Computed values

hexagonal niobium monosulfide in P63/mmc (starting from the wurtzite structure) was studied in GAM, where its V/N equals 19 Å³ per atom. As measured, NbS (P63/mmc) has a volume of 15.42 Å³/atom (diffraction).